Calculated properties

## RbCuZrSe3 (Cmcm)
r²SCAN0 results
calculated min. direct gap: 1.90 eV
expt.: band gap = 0.95 eV (diffuse reflectance)

## orthorhombic CsCu2I3 (Cmcm)
r²SCAN0 results
calculated min. direct gap: 4.27 eV

## PbCuAsS3 (Pmn21)
PBE results
calculated min. direct gap: 0.83 eV
expt.: band gap = 1.33 eV (295 K)

## orthorhombic Li2CdGeS4 (Pmn21), r²SCAN-relaxed geometry
G₀W₀@PBE results
calculated min. direct gap: 3.80 eV
expt.: optical gap = 3.1 eV (at an unstated temperature, by diffuse reflectance)

## orthorhombic Li2Mo2O5(SeO3)2 (Pmn21)
PBEsol results
calculated min. direct gap: 2.43 eV

## AlN
r²SCAN-L results
calculated min. direct gap: 4.62 eV
expt.: band gap = 6.2 eV (wurtzite, 298 K)

## galena (PbS), r2SCAN+rVV10 optimized structure
DD-r²SCANH results
calculated min. direct gap: 0.86 eV
expt.: smallest direct gap = 0.41 eV (rocksalt, 300 K)

## monoclinic Tl2BiP2S7 (C2/c), r2SCAN+rVV10 optimized structure
r²SCANh results
calculated min. direct gap: 2.95 eV